TaNbWMo [F4̄3m]; hybrid DFT (HSE06); volume 16.6 A^3/atom
SbNS₂F₆ [C2/m]; rev-vdW-DF2 (remark: doubtful: two programs disagree under rev-vdW-DF2); volume 16.9 A^3/atom
RbScS₂ [P6₃/mmc]; r2SCAN+D3(BJ)+SOC; volume 23.8 A^3/atom; vs lab value: RbScS2 (R-3m): volume = 23.98 Å³/atom (293 K, diffraction)
bixbyite Ni₂O₃; SevenNet-0 (machine-learned potential); volume 9.9 A^3/atom
BaLi₂Pd [Cmcm]; PET-OMat-S (machine-learned potential); volume 26.1 A^3/atom
BaAu₂AlSn [P4/nmm], at a pressure of 2 GPa; PET-MAD-S 1.6 (machine-learned potential); volume 23.9 A^3/atom
Pt₃B₂ [Imma]; DFT (PBEsol); volume 12.4 A^3/atom
Ca₂BiInS₅ [Cmc2₁]; hybrid DFT (HSE06); volume 23.6 A^3/atom
SiS₂ [I4/mcm]; r2SCAN+D4; volume 26.3 A^3/atom; vs lab value: SiS2 (I-42d): volume = 21.34 Å³/atom (diffraction)
Ti₂VW₃ [P4/mmm]; DFT (r2SCAN); volume 15.4 A^3/atom
C₁₈H₄Cl₄N₄S₄ [P1̄], at a pressure of 2 GPa; HSE06+D3; volume 12.6 A^3/atom; vs lab value: C18H4Cl4N4S4 (P-1) at ambient pressure: volume = 13.47 Å³/atom (93 K, diffraction)
Pd₉Ni₂Au [P4/mmm], at a pressure of 6 GPa; EAM (force field); volume 14.0 A^3/atom
In2Al2BP5 [Cm], -2.4% biaxial strain in the (010) plane; DFT (PBEsol); volume 19.5 A^3/atom
SrGe₂I₆ [C2/m], -1% isotropic strain within the (001) plane; r2SCAN+rVV10; volume 38.9 A^3/atom
MnCo₇ [Im3̄m]; DFT (r2SCAN); volume 11.3 A^3/atom
Zr₃NbAl₂C₂ [P3m1]; HSE12; volume 16.4 A^3/atom